## Al [Pa-3, No. 205]
SCAN+rVV10 results
V/N: 17 Å³/atom
measured: Al (Fm-3m): volume 16.60 Å³/atom (diffraction)

## MgCuSSe [R3m, No. 160]
HSE06 results
DOS within ~0.2 eV of E<sub>F</sub>: 0.469 states/eV per atom

## TiRhCoCu [Pmmm, No. 47]
PBEsol results
V/N: 12 Å³/atom

## LaMn2Si2N [Cmmm], -0.5% uniaxial strain along [100]
r²SCAN results
net magnetization: 0.0 μ_B/atom

## CsAlSe<sub>2</sub> [Immm, No. 71], under 8 GPa
PBEsol results
V/N: 25 Å³/atom

## Cu<sub>2</sub>NiSn [P4/mmm, No. 123], -4.5% [110] uniaxial strain
CHGNet 0.3.0 (machine-learned potential) results
strain energy per atom: 13.98 meV/atom
uniaxial stress (tension positive): -8.003 GPa

## AuF<sub>3</sub> [C2/m, No. 12], with the lattice vectors of CuF<sub>3</sub>
rev-vdW-DF2 results
remark: doubtful: a missing or small moment may come from starting with too little spin, or none
DOS within ~0.2 eV of E<sub>F</sub>: 0.433 states/eV per atom

## AlCu<sub>11</sub> [C2/m, No. 12]
r²SCAN results
ΔH<sub>f</sub>: -0.1 eV/atom